Calculated properties

trigonal K₂GeF₆ ((0001) biaxial strain, ε = +2.4%) was studied in MACE-MPA-0 (machine-learned potential), where its cell volume per atom equals 15.7 Å3/atom. In the lab, unstrained K2GeF6 (P-3m1) shows a volume of 14.13 Å³/atom (diffraction).

Within SevenNet-l3i5 (machine-learned potential), double perovskite Ba₂MnWO₆ (remark: not the ground state) is found to have a cell volume per atom of 14.5 Å3/atom.

Within DFT (r2SCAN), orthorhombic Ti₅Fe (Cmmm) is found to have a cell volume per atom of 15.7 Å3/atom.

Within DFT (r2SCAN), rhombohedral PbHfO₃ (R-3) is found to have a cell volume per atom of 17.1 Å3/atom. In experiments on PbHfO3 (Pbam), the volume is 13.97 Å³/atom (diffraction).

Within DFT (PBEsol), orthorhombic WMn₂AlB₄ (Pmmm) is found to have a cell volume per atom of 9.0 Å3/atom.

Within TM, Ba2WTiO6 (Fm-3m) is found to have a cell volume per atom of 13.1 Å3/atom.

Within PET-MAD-S 1.6 (machine-learned potential), HfSnS2Te2 (Imma) (-1.2% biaxial strain in the (001) plane) is found to have a cell volume per atom of 27.2 Å3/atom.

Within BEEF-vdW, tetragonal Ba₂NbO₄ (I4/mmm) is found to have a cell volume per atom of 16.5 Å3/atom.

orthorhombic Ti₅C₂N₃ (Immm) ((001) biaxial strain, ε = -1.5%) was studied in DFT (r2SCAN), where its cell volume per atom equals 9.5 Å3/atom.

Within PET-MAD-S 1.6 (machine-learned potential), CsCl-type SrTe (Pm-3m) (at 3 GPa) is found to have a cell volume per atom of 31.5 Å3/atom.

Within PET-OMat-S (machine-learned potential), tetragonal Sr₂ZrPdO₆ (P4/mmm) (P4/mmm ordering, 67% unlike pairs) is found to have a cell volume per atom of 13.6 Å3/atom.

orthorhombic ordered Sc₀.₆In₀.₂Ga₀.₂N (Imm2) ((001) biaxial strain, ε = -1.5%) was studied in hybrid DFT (HSE06), where its cell volume per atom equals 11.0 Å3/atom.

SiGe (P-4m2) (+1.5% biaxial strain in the (100) plane) was studied in r2SCAN-L, where its cell volume per atom equals 21.9 Å3/atom.

rhombohedral La₄RhAg₂In (R-3m) ((0001) biaxial strain, ε = +2%) was studied in DFT (PBEsol), where its cell volume per atom equals 26.5 Å3/atom.

melilite-type Sr₂MnGe₂OS₆ (ferromagnetically ordered) was studied in r2SCAN+rVV10, where its cell volume per atom equals 23.2 Å3/atom. Measurements on Sr2MnGe2OS6 (P-421m) find a volume of 23.42 Å³/atom (293 K, diffraction).

Within rVV10, monoclinic CoPtBr₆ (C2/m) (ferromagnetically ordered) is found to have a cell volume per atom of 28.1 Å3/atom.

Within DFT (r2SCAN), monoclinic Pb₇SnS₆Se₂ (C2/m) ((100) biaxial strain, ε = -1.5%) is found to have a cell volume per atom of 26.7 Å3/atom.

hexagonal HfSb (P6₃/mmc) was studied in DFT (r2SCAN), where its cell volume per atom equals 24.2 Å3/atom.

Within DFT (r2SCAN), monoclinic Si₂Ge₃C (Cm) is found to have a cell volume per atom of 17.4 Å3/atom.

Pt2Ni3Ge4 (P3m1) was studied in hybrid DFT (HSE06), where its cell volume per atom equals 14.6 Å3/atom.

Within hybrid DFT (HSE06), rhombohedral Sr₄CoAg₃ (R-3m) (remark: not the ground state) is found to have a cell volume per atom of 30.8 Å3/atom.

tetragonal Pb₄Hf₃O₁₀ (I4/mmm) was studied in MACE-MPA-0 (machine-learned potential), where its cell volume per atom equals 15.0 Å3/atom.

Within PET-OMat-S (machine-learned potential), tetragonal Ni₃PdPt₄Pb₄ (I4mm) ((100) biaxial strain, ε = +3%) is found to have a cell volume per atom of 18.4 Å3/atom.

Within PET-OMat-S (machine-learned potential), La4NiO8 (Cmmm) (+0.5% uniaxial strain along [001]) is found to have a cell volume per atom of 14.0 Å3/atom.